Calculated properties

PET-OMat-S (machine-learned potential) run on AlTiLaGe2 [#119] finished: shear modulus (Hill average) = 43.33 GPa, Young's modulus (Hill average) = 110.7 GPa, elastic constant C11 = 133.0 GPa, elastic constant C12 = 71.48 GPa, elastic constant C13 = 55.84 GPa, elastic constant C33 = 119.1 GPa
PBEsol run on AgBC4P2N2 [#35] (remark: doubtful) finished: mean electron effective mass = 3.04 m_e
HSE06 run on SnZrS3 [Pnma], (010) surface, 7.4 Å film finished: calculated smallest direct gap = 2.383 eV; vs lab value: bulk SnZrS3 (Pnma): band gap = 1.21 eV (powder, optical measurement)
r2SCAN run on Sr2PdAg [P21/m], (010) surface, 9.2 Å film finished: mean distance to the nearest neighbour = 2.931 Å, distance between the film's outermost nuclei = 6.895 Å, shortest distance between two atoms = 2.737 Å
HISS run on SnInZn2Ba (100) surface [#129], 9.3 Å film finished: calculated band gap = 0.00 eV
PBEsol run on HgCs2Br (001) surface [#63], 7.7 Å film (remark: doubtful) finished: density of states within about 0.2 eV of the Fermi level = 0.384 states/eV per atom
r2SCAN run on Ti5GaSi2 [I4/mcm], neutral Ga-on-Ti antisite (11-fold site), 32-atom cell finished: density of states within about 0.4 eV of the Fermi level = 0.962 states/eV per atom
r²SCAN+D3(BJ)-ATM run on Cu2YLaSi2 [#164] finished: density of states within about 0.2 eV of the Fermi level = 0.320 states/eV per atom
r²SCAN+D3(BJ) run on In2TeSe [#166] finished: density of states within about 0.4 eV of the Fermi level = 0.462 states/eV per atom
r²SCAN+D3(BJ) run on MgI2 [#156], sheet, 1 layer finished: calculated smallest direct gap = 4.754 eV
BEEF-vdW run on Al4PtRu (11-20) surface [#166], 6.2 Å film (remark: doubtful: it includes the strain energy of another functional's geometry) finished: surface energy = 1.38 J/m2
rSCAN run on Al4CO4 [Cmc21] (remark: doubtful: it includes the strain energy of another functional's geometry) finished: formation energy = -2.60 eV/atom; vs lab value: formation enthalpy = -2303 kJ/mol (powder, 298.15 K, vapour pressure measurements)
WC run on AlGa2In2Sb5 [#119] (remark: doubtful: the gap is so narrow that the bands may be crossed or inverted) finished: calculated band gap = 0.02 eV
SOGGA run on Au2PtY (100) surface [#139], 6.1 Å film finished: density of states within about 0.2 eV of the Fermi level = 0.625 states/eV per atom
PBEsol+DMFT run on Ni3TlO6 (010) surface [#12], 4.2 Å film finished: largest lasting moment of a d shell in the paramagnet = 0.810 μB, largest instantaneous moment of a d shell = 1.383 μB, mass enhancement of the quasiparticles = 1.878
r²SCAN+rVV10 run on Ca5In [P4/mmm], Pb substituting for In, 1 in 4 finished: density of states within about 0.4 eV of the Fermi level = 0.852 states/eV per atom
PET-MAD-S 1.6 (machine-learned potential) run on InY4Se2S [#139] finished: volume = 25.2 Å³/atom
HSE06 run on ZrTi4Co [P4/mmm], W substituting for Zr, 1 in 4 (remark: doubtful) finished: substitution energy = 0.66 eV
r2SCAN run on HfTiNbSi6 [Imm2], (110) surface, 6.9 Å film finished: density of states within about 0.2 eV of the Fermi level = 0.466 states/eV per atom
HISS run on Pb4SnSeTe4 [I4mm], (110) surface, 12.7 Å film finished: calculated smallest direct gap = 1.282 eV
r2SCAN run on NiZr2Ge2 (010) surface [#12], 7.9 Å film finished: work function = 4.17 eV
MACE-MPA-0 (machine-learned potential) run on Ti2NbC3 (10-10) surface [#164], 13.3 Å film finished: surface energy = 3.53 J/m2
PBEsol run on Ir3Hf2Mg (101) surface [#123], 9.0 Å film finished: density of states within about 0.2 eV of the Fermi level = 0.517 states/eV per atom
r2SCAN run on AlAuS2 [#13], neutral V(S) center, 32-atom cell finished: mean outward shift of the defect site's first shell of neighbours = -0.517 Å, largest shift of a host atom = 2.038 Å
HSE06+D3(BJ) run on monoclinic As2Te3, Ag(As) center (6-fold site), 1 in 12 finished: calculated widest gap near the Fermi level = 0.491 eV, calculated gap between filled and empty levels = 0.000 eV; vs lab value: undoped As2Te3 (C2/m): band gap = 0.43 eV
PBEsol run on SrRu2SiP [I4mm], neutral O interstitial, 25-atom cell finished: density of states within about 0.4 eV of the Fermi level = 0.374 states/eV per atom
HSE06 run on Al2InNAs2 (11-20) surface [#156], 5.8 Å film finished: calculated smallest direct gap = 1.574 eV
HSE06 run on RhCoCu2Al6 [P3m1], (11-20) surface, 8.1 Å film (remark: doubtful: it includes the strain energy of another functional's geometry) finished: surface energy = 1.61 J/m2
PBEsol run on SnCo2Ti [#123] finished: lattice constant a = 3.073 Å, lattice constant c = 5.815 Å, density = 8.600 g/cm³, mean distance to the nearest neighbour = 2.583 Å, shortest distance between two atoms = 2.550 Å; vs lab value: SnCo2Ti (AlCu2Mn type, Fm-3m): density = 8.49 g/cm³ (X-ray density)
PET-OMat-S (machine-learned potential) run on NiCo2 (001) surface [#141], 5.2 Å film finished: surface energy = 2.48 J/m2
LDA run on AgAu2Mn (100) surface [#119], 6.0 Å film finished: net magnetic moment = 1.06 μB/atom
PBEsol run on W4Ag [I4/m], Cu substituting for Ag, 1 in 5 finished: density of states within about 0.4 eV of the Fermi level = 0.763 states/eV per atom